First-principles data

CaZnN [P4/nmm] by PBEsol => magnetization M 0.00 μB per atom
HgScO2F [Pmmm] by HSE06 => atomic volume 17.5 Å3/atom
RbTlO2 (rubidium thallium oxide) [R-3m] by HSE06 => magnetization M 0.00 μB per atom
CuIn2S3Cl [R-3m] by r2SCAN => proportion of the phonon thermal conductivity due to interband tunnelling at room temperature in r2SCAN 6 %, highest-to-lowest directional ratio of lattice thermal conductivity κ_l at room temperature obtained by solving the BTE with r2SCAN force constants 1.55, smallest principal value of the lattice thermal conductivity tensor at room temperature from the Boltzmann transport equation with r²SCAN 2.28 W m⁻¹ K⁻¹, mean fractional phonon linewidth ⟨Γ/ω⟩ at room temperature from r²SCAN 3.9 %, maximum directional lattice thermal conductivity at room temperature from the Boltzmann transport equation with r2SCAN 3.54 W m⁻¹ K⁻¹, mean free path above which phonons carry half of the heat at room temperature (Boltzmann transport, r²SCAN) 92.3 nm
CsScV2O7 (cesium scandium vanadium oxide) [R3m] by r2SCAN => optical dielectric constant 3.41, frequency of the lowest-lying optical mode 21 1/cm, highest optical phonon frequency for q → 0 including the nonanalytic term 996 1/cm, negative-permittivity bandwidth in the 770–1250 cm⁻¹ range 101 1/cm
LiSrSb (lithium strontium antimonide) [Pnma] by HSE06+D3 => atomic volume 25.3 Å3/atom [experimental value: volume = 27.29 Å³/atom (diffraction)]
ScCrO3 [Pnma] by derived from harmonic phonons (r²SCAN+U, with PBEsol+U's Born charges) => r2SCAN+U lattice heat capacity per unit volume at 298 K in the harmonic approximation 3.04 MJ/(m³·K)
KIrB (potassium iridium boride) [P4/nmm] by PBEsol => atomic volume 25.7 Å3/atom
Hf2TcPd [Fm-3m] by PBEsol => crystallographic density D_x 13.57 g/cm³, electronic density of states at the Fermi level N(E_F) 0.69 per eV per atom
KCuCl2 (potassium copper chloride) [I-42m] by r2SCAN => computed minimum direct energy gap 3.01 eV
PbNiF8 (lead nickel fluoride) [R-3] by r²SCAN+rVV10 => crystallographic density D_x 6.10 g/cm³, formation energy ΔE_cp relative to the most competing phases 49 meV atom⁻¹, E_coh per atom 3.32 eV/atom
Dy3BiGe3S12 [R3c], temperature: 300 by Boltzmann equation in r²SCAN => average κ_L at room temperature (BTE, r2SCAN) 0.43 W m⁻¹ K⁻¹, smallest principal value of the lattice thermal conductivity tensor at room temperature from the Boltzmann transport equation with r²SCAN 0.35 W m⁻¹ K⁻¹, highest-to-lowest directional ratio of lattice thermal conductivity κ_l at room temperature obtained by solving the BTE with r2SCAN force constants 1.68, mean fractional phonon linewidth ⟨Γ/ω⟩ at room temperature from r²SCAN 4.3 %, proportion of the phonon thermal conductivity due to interband tunnelling at room temperature in r2SCAN 52 %
CsSH [I4/m] by HSE06 => computed minimum direct energy gap 4.56 eV
LiBe2(BO3)F2 [R32] by r²SCAN+rVV10 => ΔE_f -2.95 eV/atom
ThNBr [P4/nmm] by r²SCAN+rVV10 => crystallographic density D_x 8.52 g/cm³, formation energy ΔE_cp relative to the most competing phases -339 meV atom⁻¹, E_coh per atom 6.48 eV/atom
rhombohedral SbI3 [R-3] by r²SCAN+rVV10 => atomic volume 41.2 Å3/atom [experimental value: volume = 42.20 Å³/atom (diffraction)]
Ba4AsNTe [I4mm] by HSE06 => computed band-gap energy 1.02 eV
RaIF [P4/nmm] by r2SCAN => atomic volume 31.4 Å3/atom
BaZn2S3 (barium zinc sulfide) [Pmn2_1] by r2SCAN => ΔE_f -1.33 eV/atom
WSI4 [I4] by r²SCAN+rVV10 => crystallographic density D_x 5.49 g/cm³, formation energy ΔE_cp relative to the most competing phases 108 meV atom⁻¹, E_coh per atom 3.06 eV/atom
Ga2SeS [P63mc], carriers: holes by PBEsol, with HSE06's band energies => percentage of hole resistivity due to acoustic phonon scattering (rounded to the nearest 5%) 10 %, valence-band DOS mass m*_DOS based on HSE06 band energies 0.82 m₀
CaPtAs (calcium platinum arsenide) [P6_3/mmc] by r2SCAN => crystallographic density D_x 8.01 g/cm³, formation energy ΔE_cp relative to the most competing phases 24 meV atom⁻¹, E_coh per atom 4.67 eV/atom, electronic density of states at the Fermi level N(E_F) 0.68 per eV per atom
CaIn3P3 [P3m1] by HSE06 with spin-orbit coupling where it matters, averaged at 300 K => ⟨m_h*⟩ (HSE06) 0.24 m₀
LaNiNH [Pmmm] by r2SCAN => ΔE_f -0.76 eV/atom